Calculated properties

Calculations on rhombohedral VTaCSi (space group R3m, no. 160) with LDA yield an electronic density of states near the Fermi level (within about 0.2 eV) of 0.866 states/eV per atom and an average vF of 3.592 10⁵ m/s.

Calculations on cubic TiTaRuCu (space group F-43m, no. 216) (at a pressure of 4 GPa) with GGA-PBE yield an electronic density of states near the Fermi level (within about 0.2 eV) of 0.783 states/eV per atom and an average vF of 2.663 10⁵ m/s.

With r²SCAN, we obtain for orthorhombic CuCoAl (space group Pmmm, no. 47) (at the lattice parameters of CuRhAl) an electronic density of states near the Fermi level (within about 0.2 eV) of 0.502 states/eV per atom, an average vF of 4.692 10⁵ m/s, a spin polarisation in the vicinity of the Fermi level of -22.77 % and a largest atomic spin magnetic moment of 0.698 Bohr magnetons.

Calculations on CuSnZn2O4 (space group C2/m) with GGA-PBE yield an electronic density of states near the Fermi level (within about 0.2 eV) of 0.211 states/eV per atom.

With GGA-PBEsol, we obtain for Nb3W2Mo2 (space group Fmm2) an electronic density of states near the Fermi level (within about 0.2 eV) of 0.648 states/eV per atom.

Calculations on hexagonal ZrTaSe2Te2 (space group P-6m2, no. 187) with rev-vdW-DF2 yield an electronic density of states near the Fermi level (within about 0.2 eV) of 0.827 states/eV per atom.

Calculations on tetragonal CaIn2Si2 (space group P4mm, no. 99) ((001) biaxial strain, ε = +1%) with AM05 (remark: doubtful) yield an electronic density of states near the Fermi level (within about 0.2 eV) of 0.181 states/eV per atom.

With LAK, we obtain for RuIr (space group Cmmm) an electronic density of states near the Fermi level (within about 0.2 eV) of 0.842 states/eV per atom, an average vF of 7.421 10⁵ m/s, a spin polarisation in the vicinity of the Fermi level of -7.77 % and a largest atomic spin magnetic moment of 1.116 Bohr magnetons.

With GGA-PBE, we obtain for orthorhombic ordered MnP0.5As0.5 (space group Pmn21, no. 31) ((001) biaxial strain, ε = -1.5%) (remark: doubtful: the average over energy may be far from the value at the Fermi level itself, and can even change the other way) an electronic density of states near the Fermi level (within about 0.2 eV) of 0.506 states/eV per atom.

Calculations on monoclinic CuIn4AuSn4 (space group C2, no. 5) ((001) biaxial strain, ε = +0.75%) with PBE+D3 (remark: doubtful: the k-mesh, or the interpolation on it, may be too coarse) yield an electronic density of states near the Fermi level (within about 0.2 eV) of 0.377 states/eV per atom.

As measured, HfAl3 (I4/mmm) has a melting point of 1863 K (assessed phase diagram). With r²SCAN, we obtain for D023 HfAl3 (space group I4/mmm) an electronic density of states near the Fermi level (within about 0.2 eV) of 0.272 states/eV per atom and a Tm of 1774 K.

Calculations on YCd2 (space group P6/mmm) (+4.5% biaxial strain in the (11-20) plane) with GGA-PBE yield an electronic density of states near the Fermi level (within about 0.2 eV) of 0.805 states/eV per atom, an average vF of 4.885 10⁵ m/s, a ΔE vs. the undeformed cell of 29.72 meV atom⁻¹ and an average in-plane normal stress (+ tensile, − compressive) of 3.987 GPa.

With r²SCAN, we obtain for tetragonal Ag6InSi (space group P4/mmm, no. 123) ((001) biaxial strain, ε = +1.5%) an electronic density of states near the Fermi level (within about 0.2 eV) of 0.298 states/eV per atom, a ΔE vs. the undeformed cell of 1.558 meV atom⁻¹ and an average in-plane normal stress (+ tensile, − compressive) of 0.950 GPa.

With PW91, we obtain for L12 TaCo3 (space group Pm-3m, no. 221) an electronic density of states near the Fermi level (within about 0.2 eV) of 1.027 states/eV per atom, an average vF of 2.490 10⁵ m/s, a Voigt–Reuss–Hill shear modulus of 134.6 GPa, an E_Hill of 343.1 GPa, an elastic stiffness coefficient c11 of 374.3 GPa and an elastic stiffness coefficient c12 of 193.8 GPa.

Calculations on tetragonal Al2Pb (space group I4/mmm, no. 139) with GGA-PBE yield an electronic density of states near the Fermi level (within about 0.2 eV) of 0.482 states/eV per atom and an average vF of 11.07 10⁵ m/s.

Calculations on tetragonal Bi4P (space group I4/mmm, no. 139) with GGA-PBE yield an electronic density of states near the Fermi level (within about 0.2 eV) of 0.588 states/eV per atom.